First-principles data

formula  space group  case  theory  remark  result  experiment
Mg4RbSb3  P4/mmm, No. 123  +0.5% [001] uniaxial strain  HSE06  -  calculated smallest direct gap 1.659 eV; hole effective mass (harmonic mean over directions) 0.540 mₑ; strain energy 0.074 meV atom⁻¹; uniaxial stress (tension positive) 0.151 GPa  -
alpha-AlH3  -  under 5 GPa  WC  -  calculated electronic band gap 2.6 eV  AlH3 (R-3c) at ambient pressure: optical gap = 3.72 eV (powder, UV-vis diffuse reflectance absorption edge)
Fe2MnNi4  Imm2, No. 44  -  PBEsol  doubtful  mass density 9.011 g/cm3; average distance from each atom to its closest neighbor 2.449 angstrom; a-axis lattice constant 2.456 angstrom; b lattice parameter 3.504 angstrom; cell length c 17.19 angstrom; avg. NN distance at the Mn site (12 neighbors) 2.462 angstrom  -
ordered Hf0.5Ti0.5MoN  Pm, No. 6  +6.75% shear, axes [001] and [010]  LAK  -  near-Fermi-level density of states (DOS, window half-width ≈ 0.2 eV) 0.429 states/eV per atom  -
Pb3SSe4Sn2  R3m, No. 160  under biaxial strain of -1.5% in the (0001) plane  PBEsol  -  volume per atom 27 Å^3/atom  -
Ag3AlCo3  R3m, No. 160  -  PBEsol  -  calculated electronic band gap 0.0 eV  -
RuTi3  Fm-3m, No. 225  -  WC  -  near-Fermi-level density of states (DOS, window half-width ≈ 0.2 eV) 1.445 states/eV per atom; mean carrier speed at the Fermi energy 2.948 10⁵ m/s; spin polarization near the Fermi level -13.41 %; maximum spin magnetic moment on a single atom 0.895 μ_B  -
fluorite AmO2  -  under biaxial strain of +1.5% in the (001) plane  HSE06  -  volume per atom 13 Å^3/atom  unstrained AmO2 (Fm-3m): volume = 12.95 Å³/atom (diffraction)
AlAs7B6  R3, No. 146  -  r2SCAN  -  volume per atom 15 Å^3/atom  -
NbCo2Ag  Fm-3m  -  r2SCAN  -  mass density 9.839 g/cm3; average distance from each atom to its closest neighbor 2.595 angstrom; a-axis lattice constant 5.992 angstrom; avg. NN distance at the Ag site (8 neighbors) 2.595 angstrom  -
BaHfO6P2  R-3m, No. 166  at the lattice parameters of BaB2HfO6  LC-ωPBE  doubtful: a control may not isolate what it is meant to, or may not be quite as described  calculated smallest direct gap 10.30 eV  -
γ-HZr  -  under biaxial strain of -0.8% in the (001) plane  LDA  without LO-TO splitting  highest phonon wavenumber at q = 0 (without LO–TO splitting) 1393 1/cm  -